GaTaO₄ [Cmmm], S dopant on an O site (next to 1 Ga and 2 Ta), 1 in 16
functional: WC
calculated largest energy gap near the Fermi level: 1.770 eV
calculated E_gap (HOMO-LUMO): 1.770 eV
experiment: undoped GaTaO4 (P2/c): band gap 4.61 eV (powder, diffuse reflectance)

ordered CdS₀.₇₅Se₀.₂₅ [P4̄m2], neutral missing Se atom, 32-atom cell
functional: HISS
calculated largest energy gap near the Fermi level: 2.224 eV
calculated E_gap (HOMO-LUMO): 2.224 eV

CaY₂ZrO₆ [R3], Cd dopant on an Y site (site 2 of 2), 1 in 8
functional: r2SCAN-L
calculated largest energy gap near the Fermi level: 4.432 eV
calculated E_gap (HOMO-LUMO): 0.000 eV

MnB₂TiO₆ [R3̄], neutral H at an interstitial site, 40-atom cell
functional: DFT (PBEsol)
calculated largest energy gap near the Fermi level: 0.888 eV
calculated E_gap (HOMO-LUMO): 0.000 eV

In₂AlPSb₂ [P3m1], Ga dopant on an In site (site 3 of 4), 1 in 16
functional: HSE06 hybrid DFT
calculated largest energy gap near the Fermi level: 0.202 eV
calculated E_gap (HOMO-LUMO): 0.202 eV

CsCuS₄ [P2₁2₁2₁]
functional: HSE06 hybrid DFT
calculated largest energy gap near the Fermi level: 2.936 eV
calculated E_gap (HOMO-LUMO): 2.936 eV

Cd5ZnS5Se [Cm], neutral Li interstitial, 36-atom cell
functional: PBEsol+D3(BJ)
calculated largest energy gap near the Fermi level: 1.075 eV
calculated E_gap (HOMO-LUMO): 0.000 eV

La3NbO7 [Cmcm], Ca substituting for La (4-fold site), 16.7% Ca
functional: HISS
remark: doubtful: the run may have ended in a false, metastable or unconverged electronic or spin state
calculated largest energy gap near the Fermi level: 4.585 eV
calculated E_gap (HOMO-LUMO): 0.000 eV
max. atomic spin moment m_s: 0.138 μB
experiment: undoped La3NbO7 (phase not stated): band gap 3.9 eV (powder)

Na2SrSnI6 [R3], Hg substituting for Na (site 2 of 2), 1 in 6
functional: r2SCAN meta-GGA
calculated largest energy gap near the Fermi level: 1.844 eV
calculated E_gap (HOMO-LUMO): 0.260 eV

CsMg4As3 [P4/mmm]
functional: r2SCAN meta-GGA
calculated largest energy gap near the Fermi level: 1.577 eV
calculated E_gap (HOMO-LUMO): 1.577 eV

MgPb₃Sn₂Te₆ [P1̄], neutral missing Te atom (next to 2 Mg, 3 Pb and 1 Sn), 36-atom cell
functional: AM05
calculated largest energy gap near the Fermi level: 0.621 eV
calculated E_gap (HOMO-LUMO): 0.621 eV

TlMo₂O₂Cl₇ [P1̄], neutral native Mo interstitial, 24-atom cell
functional: CAM-B3LYP
remark: doubtful
calculated largest energy gap near the Fermi level: 3.881 eV
calculated E_gap (HOMO-LUMO): 3.881 eV
total spin moment per cell: 4 μB
max. atomic spin moment m_s: 2.352 μB